How well do first-principles methods describe CrSO4·3H2O (Cc)?

Volume. Experiment gives 9.34 Å³/atom (diffraction). Calculations give 9.28 Å³/atom with r²SCAN+U.